Q: What does GFN1-xTB (tight binding) give for Cu8Ru (I4/mmm) (remark: without LO-TO splitting)?
A: The highest zone-center phonon is 146 cm⁻¹.

Q: What does LDA give for MnPt₇ (R-3m, no. 166) (remark: doubtful: it includes the strain energy of another functional's geometry)?
A: The formation energy is -0.11 eV per atom.

Task: estimate the DD-r²SCANH result for Se3Te2 (Cc) (+2.4% biaxial strain in the (001) plane).
Answer: theoretical smallest direct gap 1.703 eV
In the lab, Te0.4Se0.6 (alloy, P3121) shows a band gap of 1.25 eV (film, transmittance and reflectance).

Q: What does MACE-MPA-0+D3(BJ) (machine-learned potential) give for C₂H₄O₂SSe (Pc, no. 7)?
A: The volume is 13.2 Å³ per atom.
Measurements on it find a volume of 11.87 Å³/atom (173 K, diffraction).